formula, space group, system, theory, volume [Å³ per atom], experimental value
cubic perovskite CsHgF3, Pm-3m, -2.4% biaxial strain in the (111) plane, DFT (r2SCAN), 19.1, unstrained CsHgF3 (Pm-3m): volume 19.09 Å³/atom (diffraction)
cubic AlCuIrTa, F-43m, -, mBEEF, 14.2, -
InGa2Sb3, I-4m2, at 1 GPa, revTPSS, 30.2, -
Sc2PBi, P63/mmc, -, MACE-MPA-0 (machine-learned potential), 22.4, -
rhombohedral BrClSr, R-3m, -, DFT (r2SCAN), 31.3, -
tetragonal AsNY2, P4/mmm, -, MACE-MPA-0 (machine-learned potential), 20.1, -
CdAlInSeTe3, P1, -, DFT-PBEsol, 31.3, -
monoclinic Pb4SSe2Te, Pm, -, DFT (LDA), 34.0, -
trigonal C2Ga2HfSc3, P3m1, -, DFT-PBEsol, 16.5, -
chalcopyrite BCuS2, -, +0.5% uniaxial strain along [110], DFT (r2SCAN), 14.1, -
orthorhombic Au3Pt, Pmmm, -, HISS, 16.8, -
orthorhombic Ga4InSb3Te3, Pmm2, -, DFT (r2SCAN), 32.0, -
triclinic AlGaIn2Se4, P1, +0.8% biaxial strain in the (001) plane, PET-MAD-S 1.6 (machine-learned potential), 28.2, -
monoclinic MgMoSe4, C2/c, +1.5% biaxial strain in the (010) plane, DFT (LDA), 23.4, -
hexagonal Hf5Sc, P-62m, -, LAK, 23.6, -
cubic AgSn2, Fm-3m, +0.8% biaxial strain in the (111) plane, DFT (r2SCAN), 25.4, -
monoclinic Cu2NiO4Si, P2/m, -0.8% uniaxial strain along [001], PBE0, 10.0, -
tetragonal Al4AsPSb2, P-4m2, -, PET-OMat-S (machine-learned potential), 26.0, -
rhombohedral ordered Sn0.5Si0.5Pb, R3m, -, hybrid DFT (HSE06), 33.9, -
hexagonal AuNiO2, P63/mmc, -, DFT-PBEsol, 11.1, -
trigonal Mo3NbSe7Te, P3m1, at 4.5 GPa, r²SCAN+D3(BJ), 19.8, -
IrGe2, Fm-3m, -, MS0, 17.0, -
monoclinic Ca2IrPtZn, Cm, -, hybrid DFT (HSE06), 20.7, -
triclinic Ag2Hg2P2SSe7, P1, -, DFT (LDA), 23.0, -